DFT results

GLLB-SC run on Mo2W2SeTe7 [Pm], superlattice period 1 + 1 finished: hole mass (harmonic mean over directions) = 0.537 m_e
PBE+D3(BJ) run on InS, ultrathin sheet, bilayer, 180° twist, S on top of In finished: ionization energy = 6.12 eV
PBEsol run on Co2NiIrAl4 [P4/mmm], superlattice period 1 + 1 (remark: doubtful) finished: largest spin moment on one atom = 0.059 μB
rev-vdW-DF2 run on CaSnF2I2 [P4mm] finished: formation energy = -2.31 eV/atom
r²SCAN run on ThAu [Cmcm] (remark: doubtful: it includes the strain energy of another functional's geometry) finished: formation energy = -0.67 eV/atom
HSEsol run on GeSb2Te4, sheet (remark: doubtful) finished: electron affinity = 4.25 eV
PBE+D3(BJ) run on rhombohedral WS2 finished: volume = 17.4 Å³/atom; vs measured: volume 17.74 Å³/atom (diffraction)
Stillinger-Weber (force field) run on Cd2Hg2S2TeSe [Pm], superlattice period 1 + 1 finished: volume = 27.7 Å³/atom
PBE run on face-centered cubic Tc finished: lattice constant a = 3.868 Å, density = 11.23 g/cm³, mean distance to the nearest neighbour = 2.735 Å, mean distance from Tc to its 12 nearest neighbours = 2.735 Å; vs measured: Tc (hexagonal, P63/mmc): density 11.5 g/cm³ (293.15 K)
PET-MAD-S 1.6 (machine-learned potential) run on ordered AlSb0.5As0.5 [Pmn2_1], superlattice period 2 + 2 finished: formation energy = -0.41 eV/atom
rVV10 run on TaMoS4 [Cm] finished: formation energy = -1.06 eV/atom
r2SCAN+rVV10 run on HfSn3S8 [Cm] finished: hole mass (harmonic mean over directions) = 0.604 m_e
PBE run on YHO2 [P2_1/m] finished: volume = 11.3 Å³/atom
PW91 run on 2H-GaP finished: calculated band gap = 1.26 eV; vs measured: GaP (P63mc): band gap 2.19 eV (nanostructure, film, 10 K, photoluminescence excitation)
PBE run on RuCoNi [P3m1] finished: density of states within about 0.4 eV of the Fermi level = 1.487 states/eV per atom, spin polarisation near the Fermi level = -20.34 %, largest spin moment on one atom = 1.543 μB
PW91 run on LaYSc2O6 [P-6m2], 2 + 2 superlattice finished: hole mass (harmonic mean over directions) = 2.034 m_e